DFT results

Compound & Symmetry & measured & Theory & Remark & max. atomic moment [Bohr magnetons] & Magnetic polarization J [T] & Magnitude of the spin polarisation of the Fermi-level density of states [%] & Energy gain of the FM state over the most stable alternative spin configuration [meV per magnetic atom] \\
\hline
bixbyite divanadium trioxide & - & ordered moment 0.71 μB (cubic bixbyite, for V, 4 K, neutron powder diffraction) & r2SCAN meta-GGA & the magnetic order is undecided & 1.65 & 0.91 & 100 & 3 \\
Hf$_{2}$Co$_{3}$Al & R-3m, No. 166 & - & r2SCAN meta-GGA & the magnetic order is undecided & 1.13 & 0.00 & 0.00 & 0.0 \\